Calculated properties

AM05 run on V4CN3 (No. 221) finished: calculated band gap Eg = 0.0 eV
r²SCAN run on Ga3B3N5Sb (No. 156) (remark: doubtful) finished: density of states N(E) averaged over approximately EF ± 0.4 eV = 0.218 states/eV per atom
r²SCAN run on Pt2NBr (No. 115) finished: cell length a = 3.165 Å, c = 6.685 Å, D_calc = 12.01 g/cm3, mean NN distance = 2.178 Å
EAM (force field) run on Fe (I4/mmm), -1% biaxial strain in the (001) plane finished: volume = 12 Å^3/atom; vs experiment: unstrained Fe (Im-3m): volume 11.64 Å³/atom (10 K, diffraction)
GGA-PBE run on Zr2SbSi3 (No. 12) finished: calculated band gap Eg = 0.0 eV
r²SCAN run on Ge3SSe2 (No. 71) finished: volume = 21 Å^3/atom
SevenNet-l3i5 (machine-learned potential) run on Co8NbTi3 (No. 160) (remark: without LO-TO splitting) finished: highest phonon wavenumber at q = 0 (without LO–TO splitting) = 331 cm-1
GGA-PBEsol run on B1 ScN finished: volume = 11 Å^3/atom; vs experiment: volume 11.39 Å³/atom (diffraction)
r²SCAN run on Sn3Ge5 (No. 8), [010], [100] shear strain component = +6.75% finished: calculated band gap Eg = 0.0 eV
PBE+D3(BJ) run on Sb2Se2Te (No. 160), under biaxial strain of -1% in the (0001) plane finished: volume = 28 Å^3/atom; vs experiment: unstrained Sb2Se2Te (R3m): volume 28.79 Å³/atom (diffraction)
GGA-PBEsol run on MoAgO3 (No. 221), in the unit cell of AgNbO3 finished: mean NN distance = 2.135 Å, mean Mo-site bond distance (CN = 6) = 1.972 Å
GGA-PBEsol run on Ni2YB2C (No. 139), under biaxial strain of -1.5% in the (110) plane finished: ε⊥ (normal to the (110) plane) = 1.080 %
LDA run on WPCl (P-6m2) finished: volume = 16 Å^3/atom
GGA-PBEsol run on GaAlBaO3Cl2 (No. 190) finished: volume = 16 Å^3/atom
GGA-PBEsol run on spinel Ga2MgO4 (No. 227) finished: formation energy from the elements = -2.2 eV atom⁻¹
LDA run on h-Al2Ti, under biaxial strain of -0.75% in the (001) plane finished: volume = 15 Å^3/atom; vs experiment: unstrained Al2Ti (Cmmm): volume 16.09 Å³/atom (diffraction)